DFT results

* Pb3Hf2SnO9 (P3m1), using the Pb3Hf2TiO9 cell parameters: M08-HX calculated smallest direct gap 6.911 eV
* K2NbBiO6 (Fm-3m): vdW-DF3-opt1 calculated smallest direct gap 0.429 eV
* MgBeGe2As4 (I-4), using the MgBeSn2As4 cell parameters: HSE12s calculated smallest direct gap 0.991 eV
* Ba4Y3BiO10 (P1): optB86b-vdW calculated smallest direct gap 3.155 eV
* cubic barium zirconate, -1% uniaxial deformation along [001]: GW (G₀W₀@HSE06) calculated smallest direct gap 5.419 eV [measured: unstrained BaZrO3 (cubic perovskite, Pm-3m): smallest direct gap = 4.86 eV (UV-visible transmittance)]
* YAuS2 (C2/m), on the lattice of YAuSe2: evGW0@PBEsol calculated smallest direct gap 3.954 eV
* ordered Sr0.8Ba0.2Te (I4/mmm): AM05 calculated smallest direct gap 1.674 eV
* MgGeN2 (R3m): N12-SX calculated smallest direct gap 1.699 eV [measured: MgGeN2 (Pna21): band gap = 4.28 eV (film, optical transmittance)]
* tetradymite (Bi2Te2S) (R-3m), shear strain of +1.12% between the [1-100] and [0001] directions: M06-HF calculated smallest direct gap 5.213 eV [measured: unstrained Bi2Te2S (R-3m): band gap = 0.22 eV (polycrystal, from the Seebeck coefficient against temperature)]
* 4H-silicon carbide, at a pressure of 7.5 GPa: r2SCAN0 calculated smallest direct gap 5.437 eV [measured: SiC (3C, F-43m) at ambient pressure: smallest direct gap = 6.0 eV (298 K)]
* Rb3TeH (Pm-3m), on the lattice of K3TeH: r2SCAN meta-GGA calculated smallest direct gap 3.385 eV
* Rb2NaAgTiSe4 (C222), at a pressure of 8 GPa: r2SCAN50 calculated smallest direct gap 4.401 eV
* chalcopyrite AGSe: mTASK calculated smallest direct gap 1.555 eV [measured: band gap = 1.83 eV (direct)]
* 3R-tungsten disulfide (R3m), shear strain of +3% between the [1-100] and [11-20] directions: DD-r2SCANH calculated smallest direct gap 2.347 eV [measured: unstrained WS2 (3R, R3m): smallest direct gap = 2.06 eV (77 K, A exciton transition energy, exciton binding not added)]
* RbLuSe2 (R-3m): r2SCANh calculated smallest direct gap 3.777 eV
* beta-cristobalite silica (I-42d), -2% uniaxial deformation along [110]: HSE06 hybrid DFT calculated smallest direct gap 7.753 eV [measured: unstrained SiO2 (P42/mnm): optical gap = 8.75 eV (single crystal, 290 K, optical absorption threshold)]